How well do first-principles methods describe GaSb-I?

Shear modulus. Calculations give 36.5 GPa with PBE0, 28.77 GPa with optB86b-vdW, 27.1 GPa with rVV10, 27.79 GPa with optB88-vdW, 28.59 GPa with DFT (PBE), 27.9 GPa with revPBE, 35.9 GPa with HSE06 hybrid DFT, 33.96 GPa with r2SCAN meta-GGA, 25.32 GPa with MACE-MPA-0 (machine-learned potential), 16.98 GPa with SevenNet-l3i5 (machine-learned potential), 30.4 GPa with PBE+D3(BJ), 30.78 GPa with DFT (PBEsol), 36.84 GPa with rSCAN and 32.37 GPa with PBEsol+D3(BJ). In the lab it is 34.2 GPa (isotropic average of measured elastic constants).

Static dielectric constant. Calculations give 14.2 with HSE06+D3, 14.9 with HSEsol, 16.3 with r2SCAN+D4, 16.8 with r2SCAN meta-GGA, 15.3 with HSE06 hybrid DFT, 16.3 with r2SCAN+rVV10, 16.3 with r2SCAN and r2SCAN+rVV10 and 16.2 with r2SCAN+D3. Experiment gives 15.69 (cubic, 298 K).

Electron mass. Calculations give 0.042 m_e with TASK, 0.026 m_e with r2SCAN meta-GGA, 0.037 m_e with r2SCAN+rVV10, 0.031 m_e with mBJ, 0.025 m_e with MS2 and 0.026 m_e with r2SCAN+D4. In the lab it is 0.041 m_e (zincblende, 295 K) and 0.042 m_e (averaged).